DFT results

We ran PET-OMAD-S+D3(BJ) (machine-learned potential) on B1 MgTe and found that its volume per atom is 24.5 Å³ per atom. When MgTe (P63mc) is measured, the volume is 32.42 Å³/atom (diffraction).
We ran DFT (PBE) on Al2SrSi2 in P-3m1, No. 164 and found that its volume per atom is 22.8 Å³ per atom.
We ran PET-OMat-S (machine-learned potential) on FeNi in R-3m, No. 166 (ε_biax = +1.5% in the (0001) plane) and found that its volume per atom is 11.5 Å³ per atom. As measured, unstrained FeNi (P4/mmm) has a volume of 11.49 Å³/atom (diffraction).
We ran MACE-MPA-0 (machine-learned potential) on NbLaO4 in P-4m2, No. 115 and found that its volume per atom is 12.8 Å³ per atom. As measured, NbLaO4 (C2/c) has a volume of 13.95 Å³/atom (diffraction).
When MnCdSeTe in R3m, No. 160 is calculated with DFT (PBEsol) (remark: not the ground state), the unit-cell parameter a is 4.361 angstrom, the c-axis lattice parameter is 21.13 angstrom, the volumetric mass density is 5.353 g cm⁻³ and the mean NN distance is 2.622 angstrom.
We ran DFT (PBEsol) on GaMo2C MAX phase and found that its volume per atom is 13.0 Å³ per atom.
We ran PBEsol+D3(BJ) on a sheet of CdZnF4 and found that its calculated direct band gap is 4.212 eV.
We ran PET-OMat-S+D3(BJ) (machine-learned potential) on Mo3WS8 in Pmm2, No. 25 and found that its minimum optical phonon frequency ω_min at the Γ point (imaginary modes negative) is 26.04 1/cm.
We ran HSE06 hybrid DFT on SnGeTe2 in R-3m, No. 166 (ε_biax = +2% in the (11-20) plane) and found that its calculated energy gap is 0.22 eV.
We ran PET-OMat-S (machine-learned potential) on SnTeO4 in Cmmm, No. 65 and found that its volume per atom is 13.8 Å³ per atom.
When TiZrSn2O6 in P4mm, No. 99 (P = 4 GPa) is calculated with DFT (PBE), the volume per atom is 13.5 Å³ per atom.
When MoHfC2 in R-3m, No. 166 is calculated with r2SCAN meta-GGA, the volume per atom is 11.3 Å³ per atom.
We ran PBE+D3(BJ) on Mo2S3Se in P3m1, No. 156 (+2.4% shear, axes [11-20] and [0001]) and found that its minimum optical phonon frequency ω_min at the Γ point (imaginary modes negative) is 32.74 1/cm.
When orthorhombic tridymite (SiO2) in C222_1, No. 20 (uniaxially strained by -0.5% along [100]) is calculated with non-SCC DFTB (tight binding), the volume per atom is 13.8 Å³ per atom. As measured, unstrained SiO2 (C2221) has a volume of 15.08 Å³/atom (diffraction).
We ran DFT (PBEsol) on B1 PbSe and found that its calculated direct band gap is 0.167 eV. Measurements on PbSe (Fm-3m) find a smallest direct gap of 0.29 eV (rocksalt, 300 K, direct).
When 2H-WSe2 is calculated with PBE+D3(BJ), the harmonic mean of the directional hole effective masses is 0.826 m₀, the Voigt–Reuss–Hill shear modulus is 44.90 GPa, the Hill Young's modulus E_H is 106.9 GPa, the C11 is 201.2 GPa and the C12 is 37.19 GPa. Measurements on WSe2 (P63/mmc) find a Young's modulus of 258.6 GPa (monolayer). Measurements on WSe2 (monolayer, P63/mmc) find a hole mass of 0.45 m_e (monolayer, temperature dependence of Shubnikov-de Haas oscillation amplitude).
We ran DFT (PBEsol) on MnFe3 in Cmmm and found that its unit-cell parameter a is 2.771 angstrom, its lattice parameter b is 3.931 angstrom, its c-axis lattice parameter is 7.934 angstrom, its volumetric mass density is 8.551 g cm⁻³, its mean NN distance is 2.405 angstrom and its minimum pair distance r_min around Fe sites is 2.405 angstrom.
We ran DFT-LDA on Ti2SnCaO6 in P4/mmm, No. 123 and found that its conduction-band effective mass is 0.60 m₀.
We ran r2SCAN meta-GGA on Sr in C2/m, No. 12 and found that its calculated energy gap is 0.00 eV. In experiments on Sr (phase not stated), the band gap is 0 eV (metallic, no gap).
We ran DFT (PBEsol) on As2O5 in Fdd2 (+1.2% biaxial strain in the (100) plane) and found that its conduction-band effective mass is 0.46 m₀.
We ran DFT (PBEsol) on Ti2SiGe in P-6m2 (+2% biaxial strain in the (11-20) plane) and found that its mean Fermi speed is 2.762 10⁵ m/s, its strain energy per atom is 4.733 meV per atom and its mean in-plane normal stress in the tension-positive convention is 2.499 GPa.
We ran r2SCAN meta-GGA on Au3In in Pm-3m and found that its volumetric mass density is 15.90 g cm⁻³, its mean NN distance is 2.965 angstrom, its unit-cell parameter a is 4.193 angstrom and its average of the 12 shortest interatomic distances from the Au site is 2.965 angstrom.
We ran DFT (PBE) on WNa3N3 in Cc, No. 9 ((010)-plane biaxial strain: +1.5%, cell clamped out of plane) and found that its strain energy per atom is 2.360 meV per atom and its mean in-plane normal stress in the tension-positive convention is 1.677 GPa.
When PtHg2 in P4/mmm is calculated with MS2, the volume per atom is 21.8 Å³ per atom. Measurements on it find a volume of 21.33 Å³/atom (diffraction).
We ran GFN1-xTB (tight binding) on SiGe in P6_3/mmc, No. 194 and found that its DOS within ~0.2 eV of E_F is 0.492 states/eV per atom, its mean Fermi speed is 6.308 10⁵ m/s and its relative energy vs. the Cm polymorph is 381.8 meV per atom.
When NiPt4Mo2Si5 in Pm, No. 6 is calculated with r2SCAN+rVV10 (remark: doubtful: it includes the strain energy of another functional's geometry), the ΔE_f is -0.49 eV per atom.
When In2GdLu in Fm-3m, No. 225 is calculated with DFT (PBE), the volume per atom is 26.5 Å³ per atom.
We ran DFT-LDA on Ti2CaSrO6 in P4/mmm, No. 123 and found that its unit-cell parameter a is 5.421 angstrom, its c-axis lattice parameter is 3.831 angstrom, its volumetric mass density is 4.711 g cm⁻³ and its mean NN distance is 2.074 angstrom.
We ran HSE06 hybrid DFT on a two-dimensional crystal of CuClBr and found that its maximum local spin moment is 0.467 μ_B.
When Li2GaAlO4 in C2/m is calculated with rSCAN, the volume per atom is 8.4 Å³ per atom.
When GaCuO2 in R3m, No. 160 (uniaxially strained by +2.25% along [11-20]) is calculated with DFT (PBEsol), the DOS within ~0.2 eV of E_F is 0.341 states/eV per atom, the strain energy per atom is 1.342 meV per atom and the uniaxial stress (tension positive) is 1.790 GPa.
We ran PET-MAD-S 1.6 (machine-learned potential) on beta-Si3N4 ((0001)-plane biaxial strain: +1.5%, cell clamped out of plane) and found that its strain energy per atom is 8.296 meV per atom and its mean in-plane normal stress in the tension-positive convention is 8.323 GPa.